With r2SCAN+rVV10, we obtain for SrSO4·H2O [P32] a cell volume per atom of 11 Å³/atom.

With r2SCAN+rVV10, we obtain for Cs2HgGe4 [Pmmn] a cell volume per atom of 34 Å³/atom.

Calculations on LiGaSnSe4 [I-4] with r2SCAN+rVV10 yield a cell volume per atom of 26 Å³/atom.

With r2SCAN+rVV10, we obtain for Ac5Pt3 [P6_3/mcm] a cell volume per atom of 31 Å³/atom.

Calculations on CrPtSb [F-43m] with r2SCAN meta-GGA yield a cell volume per atom of 20 Å³/atom.

When Sr2NiWO6 (I4/m) is measured, the volume is 12.22 Å³/atom (diffraction). Calculations on tetragonal Sr2NiWO6 with DFT (PBE) yield a cell volume per atom of 12 Å³/atom.

Calculations on Fe3IrP8 [P2/m] with r2SCAN meta-GGA yield a cell volume per atom of 13 Å³/atom.

Calculations on MnO(SO4)·H2O [C2] with r2SCAN meta-GGA yield a cell volume per atom of 10 Å³/atom.

With r2SCAN+U, we obtain for Li3MnBr2Cl3 [Pm] a cell volume per atom of 23 Å³/atom.

Measurements on Si (Fd-3m) find a volume of 20.02 Å³/atom (diffraction). With DFT (PBE), we obtain for Si [I-42d] (no spin) a cell volume per atom of 18 Å³/atom.

In experiments on LiAlH4 (P21/c), the volume is 11.47 Å³/atom (diffraction). Calculations on LiAlH4 [Pnc2] with r2SCAN meta-GGA yield a cell volume per atom of 8 Å³/atom.

Calculations on Ti2RuCu [Fm-3m] with r2SCAN meta-GGA yield a cell volume per atom of 14 Å³/atom.